First-principles data

At the PET-MAD-S 1.6 (machine-learned potential) level, Pb2NbTiO6 [Pmm2] shows a volume of 12.8 Å³ per atom. According to r²SCAN, ε-FeSi (-1.6% [111] uniaxial strain) has a volume of 10.6 Å³ per atom. At the rigid-ion Morse (force field) level, ordered MgSn0.5Ge0.5O3 [#146] (+1% isotropic strain within the (0001) plane) shows a volume of 10.8 Å³ per atom. At the GGA-PBEsol level, BaSc2HfO6 [P4/mmm] shows a volume of 12.7 Å³ per atom. According to PET-OMat-S (machine-learned potential), ordered Si0.5Ge0.5 [#8] has a volume of 22.0 Å³ per atom. At the GGA-PBEsol level, W3MoCrN5 [P3m1] (+0.5% uniaxial strain along [0001]) shows a volume of 9.7 Å³ per atom. According to PBE+D3(BJ), Ba2AgSb [#225] has a volume of 34.9 Å³ per atom. According to SevenNet-0+D3(BJ) (machine-learned potential), ordered SnS1.5Se0.5 [#156] (+2% isotropic strain within the (0001) plane) has a volume of 23.0 Å³ per atom. According to r²SCAN, Ba10InAl10Bi [Pmm2] has a volume of 32.9 Å³ per atom. At the GFN1-xTB (tight binding) level, Si3GeSn2 [#44] shows a volume of 25.5 Å³ per atom. At the GGA-PBE level, willemite-II Si3N4 shows a volume of 9.8 Å³ per atom. As measured, Si3N4 (P63/m) has a volume of 10.42 Å³/atom (diffraction). At the WC level, Ag3Co [Imm2] shows a volume of 15.5 Å³ per atom. According to GGA-PBEsol, wadsleyite (Mg2SiO4) (+1% [001] uniaxial strain) has a volume of 9.7 Å³ per atom. Measurements on unstrained Mg2SiO4 (Imma) find a volume of 9.63 Å³/atom (diffraction). According to PET-MAD-S 1.6 (machine-learned potential), Ba2LaTaO6 [#12] (-1% isotropic strain within the (001) plane) has a volume of 16.0 Å³ per atom. At the GGA-PBE level, CuZnAlBi2 [#47] shows a volume of 23.8 Å³ per atom. According to GGA-PBEsol, Mn6RuPd [P-6m2] (+0.75% biaxial strain in the (0001) plane) has a volume of 11.4 Å³ per atom. At the MACE-MPA-0 (machine-learned potential) level, ordered Ta0.25Nb1.75CN [#5] (+2.4% isotropic strain within the (001) plane) shows a volume of 11.5 Å³ per atom. At the PET-MAD-S 1.6+D3(BJ) (machine-learned potential) level, MoSeTe [#187] shows a volume of 22.9 Å³ per atom. According to PET-OMat-S (machine-learned potential), CoNi2Fe [#119] has a volume of 11.0 Å³ per atom. According to AM05, rutile-type CaBr2 [#136] has a volume of 33.9 Å³ per atom. In the lab, CaBr2 (Pnnm) shows a volume of 32.74 Å³/atom (diffraction). According to GGA-PBEsol, Ga5AlN6 [#8] (+1.6% isotropic strain within the (010) plane) has a volume of 11.5 Å³ per atom. At the GGA-PBE level, Ba2PbP2 [#115] shows a volume of 34.0 Å³ per atom. At the GGA-PBE level, V5CrRu10B4 [#83] shows a volume of 12.2 Å³ per atom. According to SevenNet-0 (machine-learned potential), ordered Ba0.5Sr0.5HfO3 [#123] (+1% isotropic strain within the (100) plane) has a volume of 14.7 Å³ per atom.